DFT results

HfZrGe2O8 (I-4) by HSE06 hybrid DFT -> theoretical largest spacing between adjacent energy levels near the Fermi level 5.841 eV, theoretical HOMO-LUMO gap 5.841 eV
GeSi₂N₄ (No. 11) by DFT (PBE) -> theoretical largest spacing between adjacent energy levels near the Fermi level 3.731 eV, theoretical HOMO-LUMO gap 3.731 eV
CdZn₄O₅ (cadmium zinc oxide) (No. 8) by DFT (PBEsol) -> theoretical largest spacing between adjacent energy levels near the Fermi level 0.382 eV, theoretical HOMO-LUMO gap 0.382 eV
W₃MoS₈ (tungsten molybdenum sulfide) (No. 187), neutral antisite molybdenum on the tungsten sublattice (site 2 of 2), 36-atom cell by DFT-LDA -> theoretical largest spacing between adjacent energy levels near the Fermi level 0.850 eV, theoretical HOMO-LUMO gap 0.850 eV [expt.: Mo0.25W0.75S2 (alloy, P63/mmc): band gap = 2.27 eV (1 layer, 300 K, scanning tunnelling spectroscopy)]
Sc2GaAlO6 (R3), Zr substituting for Sc (site 2 of 2), 1 in 8 by DFT (PBE) -> theoretical largest spacing between adjacent energy levels near the Fermi level 4.254 eV, theoretical HOMO-LUMO gap 0.000 eV
BiSbSeTe₂, neutral antisite bismuth on the antimony sublattice in a sheet, 20-atom cell by HSE06 hybrid DFT -> theoretical largest spacing between adjacent energy levels near the Fermi level 1.139 eV, theoretical HOMO-LUMO gap 1.139 eV
rhombohedral barium titanium oxide by TASK -> theoretical largest spacing between adjacent energy levels near the Fermi level 3.375 eV, theoretical HOMO-LUMO gap 3.375 eV [expt.: BaTiO3 (P4mm): band gap = 3.3 eV (n-type)]
trilithium tantalate (Li₃TaO₄) (No. 31), neutral tantalum self-interstitial, 32-atom cell by r2SCAN meta-GGA -> theoretical largest spacing between adjacent energy levels near the Fermi level 3.096 eV, theoretical HOMO-LUMO gap 0.575 eV [expt.: undoped Li3TaO4 (alloy, Fm-3m): band gap = 4.65 eV]
AgCuI₂ (silver copper iodide) (No. 156), neutral antisite copper on the silver sublattice, 36-atom cell by HSE06 hybrid DFT -> theoretical largest spacing between adjacent energy levels near the Fermi level 2.532 eV, theoretical HOMO-LUMO gap 2.532 eV
Cs₂LiInCl₄ (cesium lithium indium chloride) (No. 99), selenium substitutional on chlorine (next to 1 Li), 1 in 16 by SCAN -> theoretical largest spacing between adjacent energy levels near the Fermi level 2.696 eV, theoretical HOMO-LUMO gap 0.000 eV
MgCaO2 (R-3m) by PBEsol0 -> theoretical largest spacing between adjacent energy levels near the Fermi level 6.739 eV, theoretical HOMO-LUMO gap 6.739 eV
Ba₂SrZr₃O₉ (barium strontium zirconium oxide) (No. 164), lanthanum substitutional on barium, 1 in 4 by DFT-LDA -> theoretical largest spacing between adjacent energy levels near the Fermi level 3.184 eV, theoretical HOMO-LUMO gap 0.000 eV
Li₂TaNbO₆ (lithium tantalum niobium oxide) (No. 146), neutral hydrogen at an interstitial site, 40-atom cell by HSE06+D3(BJ)-ATM -> theoretical largest spacing between adjacent energy levels near the Fermi level 3.752 eV, theoretical HOMO-LUMO gap 1.677 eV, cell spin magnetic moment 1 μB, highest spin moment of any atom 0.334 μB
MgZn2O3 (Cmc21), N substituting for O (site 2 of 3), 8.33% N by DFT (PBE) -> theoretical largest spacing between adjacent energy levels near the Fermi level 1.069 eV, theoretical HOMO-LUMO gap 0.000 eV [expt.: MgZn2O3 (alloy, P63mc): band gap = 3.99 eV (film, optical transmission)]
GaSc₂Al₃N₆ (gallium scandium aluminum nitride) (No. 38), carbon substitutional on nitrogen (site 1 of 6), 1 in 12 by LAK (remark: doubtful: the cell isn't fully relaxed) -> theoretical largest spacing between adjacent energy levels near the Fermi level 1.977 eV, theoretical HOMO-LUMO gap 0.000 eV
Ge₂SiN₄ (No. 122) by rSCAN -> theoretical largest spacing between adjacent energy levels near the Fermi level 3.117 eV, theoretical HOMO-LUMO gap 3.117 eV